Simulation summary

| crystal | symmetry | case | theory | remark | result | experimental value |
|---|---|---|---|---|---|---|
| Zn2CaP2 | P-3m1, #164 | -2% [0001] uniaxial strain | PET-OMat-S (machine-learned potential) | - | mean lattice thermal conductivity at 300 K 5.699 W/(m K); lattice thermal conductivity across the c axis at 300 K 6.087 W/(m K); lattice thermal conductivity along the c axis at 300 K 4.924 W/(m K); mean lattice thermal conductivity at 300 K with a single isotope of each element 5.874 W/(m K) | unstrained Zn2CaP2 (P-3m1): thermal conductivity 3.3 W/(m K) (295 K, experimental lattice thermal conductivity) |
| ordered ZnSe0.75S0.25 | P-43m, #215 | - | DFT-PBEsol | - | transverse speed of sound in a polycrystal 2.409 km/s; elastic Debye temperature 288.2 K | - |
| A-La2O3 | - | - | LAK | doubtful | hole mass (harmonic mean over directions) 2.149 m_e | - |
| zincblende AlP | F-43m, #216 | ε_biax = +1% in the (001) plane | DFT (r2SCAN) | - | volume 21 Å³/atom | - |
| Pt2CuIn | P4/mmm | - | DFT (r2SCAN) | - | density 15.26 g/cm³; mean distance to the nearest neighbour 2.768 Å; lattice constant a 4.046 Å; lattice constant c 3.779 Å; mean distance from the In site to its 12 nearest neighbours 2.799 Å | - |
| ilmenite-type MgGeO3 | R-3, #148 | - | DFT-PBEsol | - | density 4.922 g/cm³; mean distance to the nearest neighbour 1.902 Å; lattice constant a 4.962 Å; lattice constant c 13.76 Å; mean distance from Mg to its 6 nearest neighbours 2.099 Å | density 4.97 g/cm³ (ilmenite), a = 4.936, c = 13.76 Å (ilmenite, high-pressure form) |
| B2 RuHf | - | - | DFT-PBEsol | - | phonon-limited resistivity at 300 K 6 μΩ cm | - |
| ordered Zn0.5Cd0.5Te | P-4m2, #115 | - | PET-OMAD-S (machine-learned potential) | - | bulk modulus 42 GPa | - |
| ScYN2 | P-4m2, #115 | - | PET-OMat-S+D3(BJ) (machine-learned potential) | - | shear modulus (Hill average) 36.62 GPa; Young's modulus (Hill average) 100.3 GPa; elastic constant C11 193.0 GPa; elastic constant C12 81.54 GPa; elastic constant C13 116.9 GPa; elastic constant C33 140.7 GPa | - |
| ZB InP | - | ε_biax = -0.75% in the (001) plane | GW (G0W0 from LDA) | - | calculated band gap 1.2 eV | unstrained InP (F-43m): band gap 1.42 eV |
| L12 LaTl3 | Pm-3m | - | DFT-PBEsol | - | energy of formation -0.4 eV/atom | formation enthalpy -181 kJ/mol (AuCu3 type, 298 K, calorimetry) |
| AlB2-type ZrB2 | P6/mmm | at 7.5 GPa | DFT-PBEsol | - | density of states within about 0.2 eV of the Fermi level 0.100 states/eV per atom; shear modulus (Hill average) 260.2 GPa; Young's modulus (Hill average) 595.8 GPa; elastic constant C11 634.3 GPa; elastic constant C12 71.33 GPa; elastic constant C13 152.9 GPa | ZrB2 (P6/mmm) at ambient pressure: shear modulus 220 GPa (ceramic, >95% dense), Young's modulus 500 GPa (ceramic, 298 K, hot-pressed, transverse direction, some anisotropy, pulse-echo), C11 567.8 GPa (single crystal, 300 K), C12 56.9 GPa (single crystal, 300 K); ZrB2 (hexagonal, P6/mmm) at ambient pressure: C13 121 GPa |
| ordered Cd0.5Zn0.5Se | P3m1, #156 | - | DFT-PBEsol | without LO-TO splitting | top optical phonon 209 cm-1 | - |
| zincblende SiC | - | -3% [001] uniaxial strain | hybrid DFT (HSE06) | - | calculated smallest direct gap 5.740 eV | unstrained SiC (cubic, F-43m): smallest direct gap 6.0 eV (300 K) |
| wurtzite CdS | P63mc, #186 | under 6 GPa pressure | DFT-PBEsol | - | lattice constant a 4.017 Å; lattice constant c 6.551 Å; density 5.241 g/cm³; mean distance to the nearest neighbour 2.458 Å; shortest distance from S to its first shell of neighbours 2.458 Å; longest distance from S to its first shell of neighbours 2.461 Å | CdS (greenockite, hexagonal, P63mc) at ambient pressure: density 4.82 g/cm³; CdS (hexagonal, P63mc) at ambient pressure: a = 4.136, c = 6.713 Å |
| gamma-Mg2SiO4 | - | - | PET-MAD-S 1.6 (machine-learned potential) | - | mean lattice thermal conductivity at 300 K 29.69 W/(m K); mean lattice thermal conductivity at 300 K with a single isotope of each element 30.59 W/(m K) | Mg2SiO4 (forsterite, Pnma): thermal conductivity 5.12 W/(m K) |
| B2AlN3 | I-4m2, #119 | - | DFT-PBE | - | mean electron mass 0.44 m_e | - |
| KLiSe | P4/nmm | - | DFT-PBEsol | - | volume 24 Å³/atom | volume 24.62 Å³/atom (diffraction) |
| Zn4Te3O | P-43m, #215 | - | PET-OMat-S (machine-learned potential) | - | energy of mixing from ZnTe and ZnO in the F-43m structure 172.3 meV/atom | - |
| ordered Ge0.25Si0.75 | P-4m2, #115 | ε_biax = -2.4% in the (001) plane | DFT (r2SCAN) | - | calculated band gap 0.3 eV | - |
| NaNCO | R3m | +2% biaxial strain in the (0001) plane, other dimensions held | optB88-vdW | - | mean electron mass 0.65 m_e | - |
| WVHfC2 | R3m, #160 | - | MACE-MPA-0 (machine-learned potential) | - | energy of formation -0.4 eV/atom | - |
| rocksalt CaSe | Fm-3m, #225 | under 1 GPa pressure | MS2 | - | volume 26 Å³/atom | - |
| w-BN | - | - | DFT (LDA) | - | calculated band gap 4.9 eV | BN (phase not stated): band gap 5.8 eV (298 K) |
| ordered Mg0.5Zn0.5O | P-6m2, #187 | -1% [1-100] uniaxial strain | DFT-PBEsol | - | shear modulus (Hill average) 51.54 GPa; Young's modulus (Hill average) 138.2 GPa; energy relative to the unstrained cell 0.390 meV/atom; uniaxial stress, positive in tension -0.890 GPa; Poisson's ratio (Hill average) 0.341 | - |
| W2TaTi | P4/mmm, #123 | - | DFT-PBEsol | - | bulk modulus 233 GPa | - |
| ordered AlAs0.5Sb0.5 | P-4m2, #115 | ε_biax = -0.75% in the (001) plane | GW (G0W0 from PBE) | - | calculated smallest direct gap 1.338 eV | - |
| NaCl-type SrS | - | - | revTPSS | - | mean electron mass 0.40 m_e | - |
| cubic Rb2S | - | - | DFT (r2SCAN) | - | density 2.870 g/cm³; mean distance to the nearest neighbour 3.366 Å; lattice constant a 7.774 Å; mean distance from the S site to its 8 nearest neighbours 3.366 Å | density 2.91 g/cm³ (293 K), a = 7.64 Å (CaF2 type (C1)) |
| GaBP2 | P-4m2, #115 | under 4.5 GPa pressure | DFT-PBEsol | - | volume 15 Å³/atom | - |
| rock-salt BaS | Fm-3m | -0.8% biaxial strain in the (110) plane | DFT-PBEsol | - | calculated smallest direct gap 2.055 eV | unstrained BaS (NaCl type, Fm-3m): smallest direct gap 3.94 eV (single crystal, 2 K, direct gap at X point) |
| AlYN2 | P3m1, #156 | - | DFT (LDA) | - | static permittivity 12 | - |